Calculated properties

## LiYSiSe4 (P21)
DFT (r2SCAN) results
average volume per atom: 25.0 A^3/atom

## BaBeGe2Te6 (P1)
r²SCAN+rVV10 results
average volume per atom: 32.0 A^3/atom

## CaBe2O3 (Aea2)
DFT (r2SCAN) results
average volume per atom: 9.1 A^3/atom

## CoB2O3F2 (Cm)
r²SCAN+rVV10 results
average volume per atom: 9.6 A^3/atom

## Tl2CdF4 (thallium cadmium fluoride) (Pbam)
DFT (r2SCAN) results
average volume per atom: 18.7 A^3/atom

## K2PtCl6-type rubidium hexachlorotellurate
DFT (r2SCAN) results
average volume per atom: 30.4 A^3/atom
measured: volume = 29.77 Å³/atom (diffraction)

## Sc-Ir-Sn compound ScIrSn (Imm2)
DFT-PBE results
average volume per atom: 19.2 A^3/atom

## Li8Tc6O25 (P1)
DFT (r2SCAN) results
average volume per atom: 13.2 A^3/atom